| compound | space group | system | functional | result | observed |
|---|---|---|---|---|---|
| FeGa | P4/mmm | - | r²SCAN+DMFT at 600 K with a fixed double counting | DMFT luminous transmittance of a 10 nm thick metallic film 26 %; paramagnetic gap from the DMFT optics calculation 0.0 eV; DMFT optical spectral weight below 0.5 eV relative to band theory 44 %; DMFT-calculated linear absorption coefficient for 5000 nm light 26.1 per μm; DMFT-calculated reflectivity R at λ = 5000 nm 82 %; DMFT solar absorptance of a flat surface 44.9 % | - |
| sodium silicide | C2/c | - | r2SCAN meta-GGA | crystal density 1.79 g/cm3; energy above the convex hull of competing phases -62 meV atom⁻¹; E_coh 2.94 eV/atom | - |
| BaSrNi2O6 | P-6m2 | - | r2SCAN meta-GGA | calculated minimum direct band gap 1.81 eV; calculated band gap including spin-orbit coupling 1.64 eV | - |
| Hg2ZnS3 | Cmc2_1 | (310) face | r2SCAN meta-GGA | surface energy σ 0.29 J/m^2 | - |
| BaCaTi2O6 | P4/mmm | (101) face | r2SCAN meta-GGA | surface energy σ 1.16 J/m^2 | - |
| Sr3Fe3TaSi2O14 | P321 | - | HSE06, on the structure from r²SCAN+U, of the electrons alone, at long wavelengths | birefringence 0.078; refractive index (RI) 1.869 | - |
| GdUTe4 | Imm2 | - | r2SCAN meta-GGA | rigidity modulus 29 GPa; modulus of elasticity in tension 72 GPa | - |
| BaCa2Sb2 | P-3m1 | (10-11) surface | r²SCAN+rVV10 | surface energy σ 0.51 J/m^2 | - |
| Bi3ScS6 | R-3 | - | strained cells' stresses (r²SCAN+rVV10) | longitudinal modulus used as AMSET input 77 GPa | - |
| chalcopyrite magnesium silicon arsenide | I-42d | - | evGW0 from r²SCAN | smallest direct gap from eigenvalue self-consistent GW0 2.14 eV | band gap 1.83 eV |
| LiRhBi2 | P-3m1 | - | the Boltzmann equation for a metal (r²SCAN, scaled by Ziman's formula, with PBEsol's spin-orbit correction) | electrical resistivity due to phonon scattering at 77 K in the Ziman approximation, using r2SCAN with any correction for spin-orbit interaction 6.35 uOhm cm | - |
| CsPt4O8 | C2/m | - | HSE06 hybrid DFT | calculated minimum direct band gap 2.04 eV; crystal density 7.08 g/cm3; energy above the convex hull of competing phases -8 meV atom⁻¹ | - |
| Cu2Ga2SeS3 | C2 | temperature: 300 | HSE06 hybrid DFT | largest eigenvalue of the κl tensor at 300 K (HSE06 + BTE) 8.59 W/m·K; isotopically pure mean κL at 300 K (HSE06, BTE) 8.11 W/m·K; relative contribution of four-phonon processes to the scattering of heat-carrying modes at 300 K, from the Boltzmann transport equation with HSE06 13.0 %; phonon MFP at 50% of cumulative κL at 300 K from the HSE06 Boltzmann transport equation 173.1 nm; lattice thermal conductivity along the a axis at 300 K from the Boltzmann transport equation with HSE06 8.41 W/m·K; lattice thermal conductivity along the b axis at 300 K from the Boltzmann transport equation with HSE06 7.30 W/m·K | - |
| sodium orthovanadate | Pmn2_1 | (230) face | r2SCAN meta-GGA | surface energy σ 0.43 J/m^2 | - |
| PmMg | Pm-3m | - | r2SCAN meta-GGA | heat of formation -0.12 eV/atom | - |
| Nb7Rh | R-3m | - | anisotropic Eliashberg theory in r²SCAN | anisotropic Eliashberg Tc with the r2SCAN functional (incl. SOC correction, if any) 1.1 K | - |
| Co3O2(BO3) | Pbam | - | r²SCANh | heat of formation -1.77 eV/atom | - |
| C40 HfSn2 | - | - | r²SCAN, intrinsic part, bands filled at 300 K | r2SCAN SHC -281 ħ/e S/cm; r2SCAN spin Hall conductivity with spin polarization parallel to the spin current 287 ħ/e S/cm | - |
| Ba2ZnSi2O7 | C2/c | - | derived from AMSET without the carriers' screening of phonons (r²SCAN's bands fitted to HSE06's, with spin-orbit coupling), and from the phonons' Boltzmann equation (r²SCAN) | ZT_max (n-type, T = 900 K, κph scaled from 300 K) 0.118 | - |
| BiScSe | Pnma | - | r2SCAN meta-GGA | mean atomic volume 26.1 Å3/atom | - |
| Ti2SiN | P6_3/mmc | - | r2SCAN meta-GGA | bulk modulus B0 193 GPa | - |
| InAs3Se6 | P2_1/m | - | HSE06, with r²SCAN's spin-orbit correction | calculated photodiode band gap 0.79 eV | - |
| ZnCN2 | I-42d | - | an optimally tuned hybrid with spin-orbit coupling | calculated energy gap 6.03 eV | band gap 4.32 eV (indirect gap) |
| CaBi2O(BO3)2 | P6_3/m | - | r²SCAN+rVV10 | heat of formation -2.31 eV/atom | - |
| BiRuTe | P2_1/c | temperature: 600, bands: hse06, carriers: electrons, doping: 19 | strained cells' stresses (r²SCAN) | longitudinal modulus used as AMSET input 199 GPa | - |
| LaMnSi2 | Cmcm | - | r2SCAN meta-GGA | mean atomic volume 19.6 Å3/atom | volume 18.86 Å³/atom (293 K, diffraction) |
| Y2CuTe | Cmcm | - | r2SCAN meta-GGA | rigidity modulus 33 GPa; modulus of elasticity in tension 84 GPa | - |
| Rb2CuSb | Cmcm | - | r2SCAN meta-GGA | heat of formation -0.39 eV/atom | - |
| Cs3ErTe3 | C2/m | - | HSE06 hybrid DFT | mean atomic volume 54.0 Å3/atom | - |
| argyrodite-type Ag8SiS6 | Pna2_1 | - | r2SCAN meta-GGA | total magnetic moment per atom 0.00 Bohr magnetons per atom | - |
| PdAu3 | I4/mmm | - | r²SCAN+rVV10 | heat of formation -0.09 eV/atom | PdAu3 (alloy, Fm-3m): formation enthalpy -32 kJ/mol, or -0.082 eV/atom (298 K, direct reaction calorimetry) |
| FeAu4 | I4/m | (301) face | r2SCAN meta-GGA | work function Φ 4.74 eV | - |